DFT results

Be2PN3 (Cmc21), electrons; HSE06 with spin–orbit coupling; peak τ-scaled power factor σS²/τ at 300 K under the constraint abs(S) ≥ 100 μV K⁻¹ 3.2 ×10¹⁰ W/(m K² s)
orthorhombic ZnPdPt2O6 (Cmmm, #65), hole carriers; HSE06 with spin–orbit coupling; Seebeck coefficient S at T = 600 K and doping concentration 1e+18 cm⁻³ 717 μV/K; Seebeck coefficient S at T = 600 K and doping concentration 1e+19 cm⁻³ 518 μV/K; Seebeck coefficient S at T = 600 K and doping concentration 1e+20 cm⁻³ 321 μV/K; Seebeck coefficient S at T = 600 K and doping concentration 1e+21 cm⁻³ 125 μV/K
rhombohedral GdFe3(BO3)4 (R32, #155); r2SCAN+U and HSE06 (remark: signs depend on the cell's orientation); e11 component of the piezoelectric stress tensor 0.94 C/m2; e14 component of the piezoelectric stress tensor -0.35 C/m2
CuBC4N4 (P-43m); r2SCAN (remark: signs depend on the cell's orientation); electro-optic tensor element r41 8.65 pm/V
tetragonal CuCoAlO4 (P4_122, #91), at 600 K; r2SCAN+U; median MFP of heat-carrying phonons 61 nm; median group velocity of heat-carrying phonons 4.2 km s⁻¹; median τ_ph (heat carriers) 13 ps
monoclinic Ca2InRuO6 (P2_1/c, #14); r2SCAN; mean phonon frequency ⟨ω⟩ for Ca atoms 210 cm-1; mean phonon frequency ⟨ω⟩ for In atoms 178 cm-1; mean phonon frequency ⟨ω⟩ for Ru atoms 266 cm-1; mean phonon frequency ⟨ω⟩ for O atoms 408 cm-1
rhombohedral Pt2Te3 (R-3m, #166); r2SCAN+rVV10; mean on-site force constant Φ_ii of Pt 199 N/m; mean on-site force constant Φ_ii of Te 135 N/m
tetragonal MnF4 (I4_1/a, #88), at 600 K; r2SCAN+U; median MFP of heat-carrying phonons 10 nm; median group velocity of heat-carrying phonons 2.2 km s⁻¹; median τ_ph (heat carriers) 4.5 ps
monoclinic BaP2 (P2_1/c, #14), at 300 K; r2SCAN+rVV10; frequency ω at which the normalized cumulative κ_L reaches 50% 35 cm-1; frequency ω at which the normalized cumulative κ_L reaches 90% 91 cm-1
Ca4SmO(BO3)3 (Cm); r2SCAN; elastic constant C46 0.1 GPa
Y2Ti2O5S2 (I4/mmm); r2SCAN with spin–orbit coupling (remark: The undoped crystal's own electrons and holes change the coefficient by 10 μV/K or more up to 10¹⁸ per cm³ at 900 K, and the second set's often at heavier doping and lower temperature too. Those values hang on the gap, and on giving electrons and holes the same relaxation time. r2SCAN usually makes a gap too narrow. HSE06 gives these bands a gap of 1.91 eV); intrinsic carrier conc. (T = 600 K) 4.2e+15 per cm³; intrinsic carrier conc. (T = 900 K) 2.8e+17 per cm³
monoclinic MnPO4·H2O (C2/c, #15); r2SCAN+U; volume 10 Å^3/atom [expt.: volume 9.05 Å³/atom (4 K, diffraction)]
tetragonal SrSbSe2F (P4/nmm, #129), CB electrons; HSE06 with spin–orbit coupling; Seebeck coefficient S at T = 900 K and doping concentration 1e+18 cm⁻³ -18 μV/K; Seebeck coefficient S at T = 900 K and doping concentration 1e+19 cm⁻³ -37 μV/K; Seebeck coefficient S at T = 900 K and doping concentration 1e+20 cm⁻³ -143 μV/K; Seebeck coefficient S at T = 900 K and doping concentration 1e+21 cm⁻³ -115 μV/K
monoclinic Na4MgGe2Se6 (C2, #5); r2SCAN (remark: signs depend on the cell's orientation); e34 component of the piezoelectric stress tensor -0.03 C/m2; e36 component of the piezoelectric stress tensor 0.02 C/m2
ZrMn6Sn6 (P6/mmm); r2SCAN (remark: without LO-TO splitting); highest phonon wavenumber at q = 0 (without LO–TO splitting) 270 cm-1
Heusler YAu2In (Fm-3m); r2SCAN; dν/dP of the highest-wavenumber mode 3.6 cm-1/GPa; Gruneisen parameter of the highest phonon mode 2.50; minimum mode Grüneisen parameter for frequencies at or above 50 cm-1 2.5; K_0 101 GPa